Calculated properties

Compound; Symmetry; System; Theory; Remark; Result; lab value
sodium chromium hydride Na3CrH6; #12; -1.5% (001) biaxial strain; LDA; -; electron effective mass 0.91 m_0; -
zirconium titanium carbide Zr2Ti2C3; #12; sheared by +1.5% between the [001] and [010] axes; r2SCAN; -; "N(E) within ~0.2 eV of EF 0.387 states/eV per atom; E_strained − E_unstrained 1.433 meV per atom; shearing stress 2.279 GPa"; -
Cd2Zn2SeTe3; #25; -; r2SCAN; -; formation energy -0.60 eV/atom; -
InAl5P2Sb4; #8; -; HSE06; -; calculated band gap 0.99 eV; -
Ta-Rh compound TaRh; #11; -; PBEsol; -; "polycrystalline transverse sound velocity 2.367 km/s; θD from the mean sound velocity 317.4 K"; -
Li2HgSiS3Se; #1; -; r2SCAN; -; mean atomic volume 21.7 Å^3/atom; -
CaPdGa; P21/c; +3% biaxial strain in the (100) plane; r²SCAN+D3(BJ)-ATM; -; "N(E) within ~0.4 eV of EF 0.378 states/eV per atom; E_strained − E_unstrained 8.742 meV per atom; average in-plane stress (tensile positive) 2.153 GPa"; -
francium potassium niobium oxide FrK2NbO4; #121; sheared by +1.5% between the [110] and [001] axes; PBEsol; -; calculated band gap 3.69 eV; -
Li-Cu compound Li7Cu; #47; -; MS2; doubtful: it includes the strain energy of another functional's geometry; formation energy 0.04 eV/atom; -
Nb-Ru-In compound Nb3Ru4In; #166; +1.5% (0001) biaxial strain; HSE06; -; mean atomic volume 15.9 Å^3/atom; -
Ti-Ag compound TiAg; #166; -; PBEsol; -; mean atomic volume 16.5 Å^3/atom; TiAg (P4/mmm): volume 17.17 Å³/atom (diffraction)
barium lead bromide BaPbBr; #166; -; vdW-DF-cx; -; minimum optical phonon frequency ω_min at the Γ point (imaginary modes negative) 52.90 cm^-1; -
tin sulfide SnS2; -; two-dimensional crystal, +3% equibiaxial in-plane strain; HSE06@PBE; -; E_vac − E_VBM 7.55 eV; -
CrAsSe; #29; moments aligned in the same direction; r2SCAN; -; largest on-site spin moment 3.167 Bohr magnetons; -
V-Fe compound V3Fe4; #139; -; GAM; doubtful; "N(E) within ~0.2 eV of EF 0.533 states/eV per atom; spin polarization around the Fermi energy -1.95 %; largest on-site spin moment 2.336 Bohr magnetons"; -
HfFe2O; Cmmm; spins 120° spiral; PBEsol; -; magnetization M 0.00 μB per atom; -